In experiments on Mg2GeO4 (Fd-3m), the highest zone-centre phonon is 777 cm⁻¹ (powder, Raman). With DFT-PBEsol, we obtain for magnesium orthogermanate (Fddd, orthorhombic) (remark: without LO-TO splitting) an ω_max(Γ) of 771 1/cm.

Calculations on CoFeGaV (F-43m, cubic) (biaxial ε_∥ = +1.6%, (001) plane) with SevenNet-0 (machine-learned potential) (remark: without LO-TO splitting) yield an ω_max(Γ) of 202 1/cm.

Calculations on CdF2I2Rb2 (I4/mmm, tetragonal) with SOGGA (remark: without LO-TO splitting) yield an ω_max(Γ) of 217 1/cm.

Calculations on Ga5As4Sb (I-4) with DFT-r2SCAN (remark: without LO-TO splitting) yield an ω_max(Γ) of 261 1/cm.

Calculations on Au3Ba2Ga (Pmm2, orthorhombic) with DFT-PBEsol (remark: without LO-TO splitting) yield an ω_max(Γ) of 180 1/cm.

With DFT-PBEsol, we obtain for Cu2Ti3W (P4/mmm, tetragonal) (remark: without LO-TO splitting) an ω_max(Γ) of 272 1/cm.

Calculations on MgPt2Sc3 (P4/mmm, tetragonal) with DFT-PBEsol (remark: without LO-TO splitting) yield an ω_max(Γ) of 295 1/cm.

With vdW-DF-C09, we obtain for Sc3ZnO (Pm-3m) (remark: without LO-TO splitting) an ω_max(Γ) of 531 1/cm.